Calculated properties

formula, space group, system, method, remark, result, lab value
rutile-type TiO2–HfO2 superlattice with (100) interfaces, -, "2 then 2 cation planes per repeat, zero-stress cell, Pc (No. 7), axes as in ideal rutile", PBEsol, not checked against measurements, cell length a 4.704 Å; unit-cell edge length b 4.700 Å; cell parameter along the c axis 3.124 Å; V_cell/Z 34.54 Å³; maximum angular distortion of the unit cell from 90° 0.2 °, -
"Hf0.5Zr0.5O2:Gd (Pca2₁, 6.25% cation-site substitution, 1.56% of O sites vacant for charge balance)", -, "film orientation (001), +1% biaxial strain, Hf15Zr15Gd2O63 simulation cell, one quasi-random structure", PBEsol, not checked against measurements, a-axis lattice parameter 5.312 Å; cell parameter b 5.103 Å; unit-cell edge c 5.056 Å, -
planar-constrained layered hexagonal phase of AlN with 4.17% of the cations replaced by Hf and 4.17% of the anions by C, -, "fully relaxed, single Al46Hf2C2N46 SQS", r2SCAN, not checked against measurements, a-axis lattice parameter 3.315 Å; unit-cell edge c 4.195 Å, -
"Mg/Hf co-substituted GaN in the layered hexagonal phase, kept flat, with cation-site fractions of 4.17% and 4.17%, respectively", -, "fully relaxed, single Ga44Mg2Hf2N48 SQS", r2SCAN, not checked against measurements, a-axis lattice parameter 3.331 Å; unit-cell edge c 4.718 Å, -
D019 MoRh3, No. 194, -, PBEsol, -, a-axis length 5.4317 Å; unit-cell edge length c 4.3189 Å, "a = 5.456, c = 4.35 Å"
"layered hexagonal AlN doped with 8.33 cat% Gd, held flat", -, "fully relaxed, single Al44Gd4N48 SQS", r2SCAN, not checked against measurements, a-axis lattice parameter 3.356 Å; unit-cell edge c 4.275 Å, -
w-ZnO containing uncompensated V_O at 2.08% of the O sites, -, Zn48O47 cell at its equilibrium lattice parameters, LDA, not checked against measurements, a-axis lattice parameter 3.177 Å; unit-cell edge c 5.136 Å, -
"Hf0.5Zr0.5O2:Ca (Pca2₁, 6.25% cation-site substitution, 3.12% of O sites vacant for charge balance)", -, "fully relaxed, single Hf15Zr15Ca2O62 SQS", HSE06, not checked against measurements, a-axis lattice parameter 5.264 Å; cell parameter b 5.052 Å; unit-cell edge c 5.112 Å, -